ScInN₂ [R3̄m, no. 166] (+2% biaxial strain in the (10-10) plane) was studied in PET-OMAD-S+D3(BJ) (machine-learned potential), where its strain energy per atom equals 10.66 meV per atom and its average of the two in-plane principal stresses (tension taken as positive) equals 7.079 GPa.
Na₂MnF₆ [P3̄m1, no. 164] was studied in PBE+U, where its lattice parameter a equals 9.590 angstrom and its cell parameter along the c axis equals 4.656 angstrom.
Within SevenNet-l3i5+D3(BJ) (machine-learned potential), Ga2CS [R3m] is found to have a V/N of 15.7 Å^3/atom.
Within r2SCAN meta-GGA, Y₃BiO₄Se₂ [Amm2, no. 38] (+1% biaxial strain in the (010) plane) is found to have a lattice parameter a of 5.479 angstrom, a unit-cell parameter b of 5.400 angstrom, a cell parameter along the c axis of 12.23 angstrom, a volumetric mass density of 6.405 g cm⁻³, an average nearest-neighbor distance ⟨d_NN⟩ of 2.439 angstrom and a minimum distance from Y to its nearest neighbors of 2.230 angstrom.
K₂RbBiCl₆ [Fm3̄m, no. 225] (at 3 GPa) was studied in DFT (PBEsol), where its V/N equals 32.5 Å^3/atom.
La2LuAl3O9 [Cmmm] (at 6 GPa) was studied in PET-OMat-S+D3(BJ) (machine-learned potential), where its V/N equals 10.2 Å^3/atom.
Within r2SCAN meta-GGA, GaAlB₂N₄ [Amm2, no. 38] (+2% uniaxial strain along [100]) is found to have a hole effective mass (harmonic mean over directions) of 0.611 m0, a strain energy per atom of 4.764 meV per atom and a uniaxial stress (tension positive) of 9.311 GPa.
As measured, Ge (Fd-3m) has a volume of 22.63 Å³/atom (diffraction). Within DFT-LDA, 4H-germanium is found to have a V/N of 22.3 Å^3/atom.
Hf₂N₂O [Cmc2₁, no. 36] was studied in DFT (PBEsol), where its theoretical smallest valence-to-conduction band gap at the same k-point equals 3.289 eV.
Na₂Co₂C₃O₉ [Amm2, no. 38] was studied in PBE+U, where its lattice parameter a equals 5.011 angstrom, its unit-cell parameter b equals 10.41 angstrom and its cell parameter along the c axis equals 8.287 angstrom.
rocksalt rubidium hydride [Fm3̄m, no. 225] (-3% biaxial strain in the (001) plane) was studied in DFT (PBEsol), where its electron effective mass m* equals 0.45 m0.
Within PET-OMat-S (machine-learned potential), SnGeSi₆ [P4̄2m, no. 111] (remark: without LO-TO splitting) is found to have a maximum zone-center phonon frequency (no LO-TO splitting) of 461 cm⁻¹.
A freestanding sheet of WS₂ (tungsten(IV) sulfide) (+1% biaxial strain in its plane) was studied in DFT (PBE), where its strain energy per atom equals 2.999 meV per atom and its avg. in-plane σ_2D (tension > 0) equals 1.702 N/m.
CuIn₂PS₂ [I4̄m2, no. 119] (at 4.5 GPa) was studied in HSE06 hybrid DFT, where its theoretical electronic band gap equals 1.19 eV.
Within DFT (PBEsol), Li₃AuH₄O₄ [Cm, no. 8] is found to have an electron effective mass m* of 0.71 m0.
In3GaSb4 [P-43m] was studied in PET-OMAD-S (machine-learned potential), where its Voigt–Reuss–Hill shear modulus equals 21.32 GPa, its Young's modulus (Voigt–Reuss–Hill average) equals 54.76 GPa, its single-crystal elastic constant C11 equals 60.98 GPa, its single-crystal elastic constant C12 equals 32.98 GPa, its single-crystal elastic constant C44 equals 28.26 GPa and its VRH Poisson's ratio equals 0.284.
Within rSCAN, Re₂SeTe₃ [P3m1, no. 156] is found to have a net magnetization of 0.30 μB per atom.
InCuO [Cmme, no. 67] was studied in DFT (PBE), where its ΔE_f equals -0.47 eV/atom.
LiFeNb₂O₆ [Pmm2, no. 25] (at 8 GPa) was studied in DFT (PBEsol), where its average DOS within approximately ±0.2 eV of the Fermi level equals 0.393 states/eV per atom, its spin polarization P close to the Fermi level equals -88.02 % and its maximum local spin moment equals 3.182 μB.
Within HSE06@PBE, a sheet of SbI3 is found to have an ionization potential of 6.57 eV.
Within DFT (PBE), GeSi₅ [Pmma, no. 51] (-0.8% uniaxial strain along [010]) (remark: doubtful) is found to have an electron effective mass m* of 0.27 m0.
CaCd₂ZnO₄ [P3m1, no. 156] was studied in PET-OMat-S (machine-learned potential), where its Voigt–Reuss–Hill shear modulus equals 20.09 GPa, its Young's modulus (Voigt–Reuss–Hill average) equals 56.11 GPa, its single-crystal elastic constant C11 equals 118.6 GPa, its single-crystal elastic constant C12 equals 76.29 GPa, its single-crystal elastic constant C13 equals 76.69 GPa and its single-crystal elastic constant C33 equals 119.6 GPa.
CuAu-ordered InGaP₂ was studied in DFT-LDA, where its lowest optical-branch frequency at the BZ center (negative for an imaginary mode) equals 80.50 cm⁻¹.
Ir₄GeSi₃ [Pm, no. 6] was studied in DFT (PBEsol), where its average DOS within approximately ±0.2 eV of the Fermi level equals 0.494 states/eV per atom.
Pb2ZrRuO6 [P4mm] (at 8 GPa) was studied in r2SCAN meta-GGA, where its V/N equals 12.8 Å^3/atom.
Within rev-vdW-DF2, SnSiO4 [Cmmm] is found to have a theoretical electronic band gap of 1.64 eV.
Sr6CN2Te [P4/mmm] (at 1.5 GPa) was studied in DFT (PBE), where its V/N equals 25.9 Å^3/atom.
Within GFN1-xTB (tight binding), WMoSe₄ [P6̄m2, no. 187] (-0.75% uniaxial strain along [0001]) is found to have a V/N of 19.2 Å^3/atom.
CdZnO₂ [P3m1, no. 156] (at 5 GPa) was studied in DFT-LDA, where its V/N equals 13.0 Å^3/atom.
Sc₄Ga₃BN₈ [Pm, no. 6] was studied in DFT (PBE), where its theoretical electronic band gap equals 1.92 eV.
Within r2SCAN meta-GGA, NaBeSb [P6₃/mmc, no. 194] (-2.4% biaxial strain in the (0001) plane) (remark: without LO-TO splitting) is found to have a maximum zone-center phonon frequency (no LO-TO splitting) of 588 cm⁻¹.
Within r2SCAN meta-GGA, Mn₃PtNi₈ [C2/m, no. 12] is found to have an average DOS within approximately ±0.4 eV of the Fermi level of 0.582 states/eV per atom, a spin polarization P close to the Fermi level of -21.29 % and a maximum local spin moment of 3.516 μB.